DFT results

At the r2SCAN level, HfN₄Zr₅ (Pm, #6) shows a mean distance from Hf to its 3 nearest neighbours of 2.262 Å and a mean distance from Zr to its 3 nearest neighbours of 2.298 Å.
At the WC level, the (0001) surface of hcp lutetium (d_slab = 5.5 Å) (remark: doubtful: it includes the strain energy of another functional's geometry) shows a surface energy of 1.19 J/m2.
According to PBE+D3(BJ), GaIn₃Se₄ (Pm, #6) has a bulk modulus of 28 GPa.
According to PBE, the (100) surface of CGeSi₄ (Imm2, #44) (d_slab = 3.6 Å) has an ionization energy of 4.38 eV.
According to LAK, a 2D slab of CrGeTe₃ has an ionization energy of 4.98 eV.
According to PBE+D3, a 2D slab of BiI₆Sb (R3, #146) (layer count 3) has an ionization energy of 6.11 eV.
At the PBE+D3(BJ) level, a 2D slab of ClGaTe (Pnnm, #58) (1-layer slab) shows a cleavage energy of 0.26 J/m2.
According to LDA, HfTiSi4 (Amm2) (remark: doubtful: it includes the strain energy of another functional's geometry) has an energy of formation of -0.65 eV/atom.
According to LDA, 2H-SSeW has a mean electron mass of 0.46 m_e.
At the PET-MAD-S 1.6 (machine-learned potential) level, a neutral titanium vacancy in CsCl-type OsTi (Os-rich limit, 32-atom supercell) shows a defect formation energy of 3.11 eV.
According to PBE+D3(BJ), a neutral tin vacancy (site 1 of 3) in C₂SiSn (P3m1, #156) (36-atom supercell) (remark: doubtful: the moment doesn't fit the electron count, so bands are partly filled on this k-mesh) has a net spin moment of the cell of 2.249 μB and a largest spin moment on one atom of 0.328 μB.
At the LDA level, the (001) surface of rock-salt indium nitride (d_slab = 18.6 Å) (remark: doubtful) shows a work function of 4.58 eV.
At the LDA level, a 2D slab of ClPW (remark: doubtful) shows an ionization energy of 6.58 eV.
According to PBE+D3(BJ), a 2D slab of In₃SSeTe (Cm, #8) (1-layer slab) has a cleavage energy of 0.28 J/m2.
According to r2SCAN, Be3ZnS2Te2 (R3m) has a mean electron mass of 0.40 m_e.
According to r2SCAN, a 2D slab of platinum disulfide (P3̄m1, #164) (layer count 5) has an ionization energy of 5.43 eV.
At the PBE level, AuPt (P4/mmm, #123) shows a bulk modulus of 189 GPa.
At the HSE06+D3(BJ)-ATM level, the (001) surface of orthorhombic LaScO3 (Pnma) (11.3 Å film) shows a computed smallest direct gap of 5.140 eV. Experimentally, bulk LaScO3 (Pnma) has a band gap of 6.0 eV (onset of optical conductivity).
At the PBE level, a slab model of the (001) surface of In₂Ni₃Sb₂ (~10 Å thick, indexed on the ordered crystal's axes, outermost Ni replaced by Cu) shows a mean distance to the nearest neighbour of 2.611 Å, a height between the outermost atoms of 8.501 Å and a distance from a replaced site to the nearest atom of the rest of the film of 2.532 Å.
According to PBE+D3(BJ), a 2D slab of indium monotelluride (R3m, #160) (layer count 2) has an ionization energy of 4.99 eV.
According to PBEsol, the (110) surface of Cu4OSe (P-43m) (9.9 Å film) has a mean distance to the nearest neighbour of 1.968 Å, a distance between the film's outermost nuclei of 6.424 Å and a shortest distance between two atoms of 1.867 Å.
At the PBEsol level, the (110) surface of CrFeV₂ (P4/mmm, #123) (d_slab = 4.0 Å) (remark: doubtful) shows a mean distance to the nearest neighbour of 2.309 Å, a distance between the film's outermost nuclei of 1.962 Å and a shortest distance between two atoms of 2.296 Å.
At the PBEsol level, K₂NbO₆Ta (I4mm, #107) shows an energy of formation of -2.70 eV/atom.
At the r2SCAN level, the (100) surface of Pb6S3SeTe2 (C2/m) (19.8 Å film) shows an ionization energy of 4.72 eV.